Simulation summary

| formula | space group | theory | result | lab value |
|---|---|---|---|---|
| zircon-type YAsO<sub>4</sub> | I4<sub>1</sub>/amd | first-order quasi-harmonic phonons in HSE06 (with r2SCAN's k-mesh correction) | V(300 K) from first-order QHA with HSE06 13.19 Å³ per atom; HSE06 share of the thermal expansion from γ > 0 modes offset by γ < 0 modes at room temperature 13 % | volume = 12.40 Å³/atom (diffraction) |
| CsCl-type AlNi | - | first-order quasi-harmonic phonons in HSE06 (with r2SCAN's k-mesh correction) | V(300 K) from first-order QHA with HSE06 11.93 Å³ per atom; HSE06 share of the thermal expansion from γ > 0 modes offset by γ < 0 modes at room temperature 0.00 % | volume = 11.96 Å³/atom (diffraction) |
| kyanite (Al<sub>2</sub>SiO<sub>5</sub>) | - | first-order quasi-harmonic phonons in HSE06 (with r2SCAN's k-mesh correction) | V(300 K) from first-order QHA with HSE06 9.27 Å³ per atom; HSE06 share of the thermal expansion from γ > 0 modes offset by γ < 0 modes at room temperature 0.00 % | volume = 9.17 Å³/atom (diffraction) |
| NbAlO<sub>3</sub> | Pmn2<sub>1</sub> | first-order quasi-harmonic phonons in HSE06 (with r2SCAN's k-mesh correction) | V(300 K) from first-order QHA with HSE06 10.96 Å³ per atom; HSE06 share of the thermal expansion from γ > 0 modes offset by γ < 0 modes at room temperature 24 % | - |
| calcite-type ScBO3 | R-3c | first-order quasi-harmonic phonons in HSE06 (with r2SCAN's k-mesh correction) | V(300 K) from first-order QHA with HSE06 10.11 Å³ per atom; HSE06 share of the thermal expansion from γ > 0 modes offset by γ < 0 modes at room temperature 3 % | volume = 9.93 Å³/atom (diffraction) |
| GaSiPN<sub>4</sub> | R3 | first-order quasi-harmonic phonons in HSE06 (with r2SCAN's k-mesh correction) | V(300 K) from first-order QHA with HSE06 10.86 Å³ per atom; HSE06 share of the thermal expansion from γ > 0 modes offset by γ < 0 modes at room temperature 7 %; HSE06 a-axis CTE at room temperature 1.2 10⁻⁶/K; b-axis CTE (HSE06, 300 K) 1.2 10⁻⁶/K; axial TEC (1/c)(dc/dT) at room temperature from HSE06 2.0 10⁻⁶/K; minimum principal thermal expansivity at room temperature calculated with HSE06 1.2 10⁻⁶/K | - |
| ScSbO<sub>4</sub> | Cmmm | first-order quasi-harmonic phonons in HSE06 (with r2SCAN's k-mesh correction) | V(300 K) from first-order QHA with HSE06 11.90 Å³ per atom; HSE06 share of the thermal expansion from γ > 0 modes offset by γ < 0 modes at room temperature 10 % | - |
| ZnP<sub>2</sub>N<sub>4</sub> | R-3 | first-order quasi-harmonic phonons in HSE06 (with r2SCAN's k-mesh correction) | V(300 K) from first-order QHA with HSE06 10.65 Å³ per atom; HSE06 share of the thermal expansion from γ > 0 modes offset by γ < 0 modes at room temperature 1 % | - |
| ZrVB<sub>2</sub>O<sub>6</sub> | R-3 | hybrid HSE06, at 300 K with vibrations | V(300 K) from first-order QHA with HSE06 10.24 Å³ per atom | - |
| rutile GeO<sub>2</sub> | - | first-order quasi-harmonic phonons in HSE06 (with r2SCAN's k-mesh correction) | V(300 K) from first-order QHA with HSE06 9.36 Å³ per atom; HSE06 share of the thermal expansion from γ > 0 modes offset by γ < 0 modes at room temperature 1 % | volume = 9.21 Å³/atom (diffraction) |
| Be2GeO4 | I-4 | first-order quasi-harmonic phonons in HSE06 (with r2SCAN's k-mesh correction) | V(300 K) from first-order QHA with HSE06 9.20 Å³ per atom; HSE06 share of the thermal expansion from γ > 0 modes offset by γ < 0 modes at room temperature 3 % | - |
| Mg4B6O12S | I-43m | first-order quasi-harmonic phonons in HSE06 (with r2SCAN's k-mesh correction) | V(300 K) from first-order QHA with HSE06 9.93 Å³ per atom; HSE06 share of the thermal expansion from γ > 0 modes offset by γ < 0 modes at room temperature 20 %; HSE06 a-axis CTE at room temperature 2.7 10⁻⁶/K; b-axis CTE (HSE06, 300 K) 2.7 10⁻⁶/K; axial TEC (1/c)(dc/dT) at room temperature from HSE06 2.7 10⁻⁶/K; minimum principal thermal expansivity at room temperature calculated with HSE06 2.7 10⁻⁶/K | - |
| thortveitite-type Y<sub>2</sub>Si<sub>2</sub>O<sub>7</sub> | - | first-order quasi-harmonic phonons in HSE06 (with r2SCAN's k-mesh correction) | V(300 K) from first-order QHA with HSE06 13.09 Å³ per atom; HSE06 share of the thermal expansion from γ > 0 modes offset by γ < 0 modes at room temperature 36 % | volume = 12.92 Å³/atom (280 K, diffraction) |
| zinc-blende AlSb | - | first-order quasi-harmonic phonons in HSE06 (with r2SCAN's k-mesh correction) | V(300 K) from first-order QHA with HSE06 29.58 Å³ per atom; HSE06 share of the thermal expansion from γ > 0 modes offset by γ < 0 modes at room temperature 30 % | volume = 28.86 Å³/atom (diffraction) |